- hexagonal Fe₃Ge: PBEsol cell volume per atom 11.6 A^3/atom; vs measured: volume 12.21 Å³/atom (diffraction)
- (101̄0) CsMgCl₃ surface in #194, t_film = 18.7 Å: PBE0@PBE VBM depth below vacuum 7.64 eV
- ordered Ga₀.₅Al₀.₅N in #8, neutral vacancy on the gallium sublattice (V_Ga) (site 2 of 3), 36-atom cell, chemical potentials of the pure elements: r2SCAN (remark: doubtful: it includes the strain energy of another functional's geometry) formation enthalpy 7.43 eV
- (101̄0) CoFe surface in #166, t_film = 3.6 Å: PBEsol maximum local spin moment 2.772 Bohr magnetons
- (0 1 0) NbSb₂ surface in #12, t_film = 7.2 Å: RPBE average DOS within approximately ±0.2 eV of the Fermi level 0.616 states/eV per atom
- Ag₃Pt in #221: PBEsol a 4.011 Å, crystallographic density D_x 13.35 g/cc, mean nearest-neighbour (NN) spacing 2.836 Å, minimum distance between any two atoms 2.836 Å
- 1T-SnSe2 in P-3m1, Ga substituting for Sn, 1 in 9: PBEsol0 maximum local spin moment 0.057 Bohr magnetons
- ordered LiTa₀.₅Nb₀.₅S₃ in #146, neutral vacancy on the lithium sublattice (V_Li) (site 1 of 2), 30-atom cell, chemical potentials of the pure elements: LDA (remark: doubtful: it includes the strain energy of another functional's geometry) formation enthalpy 3.28 eV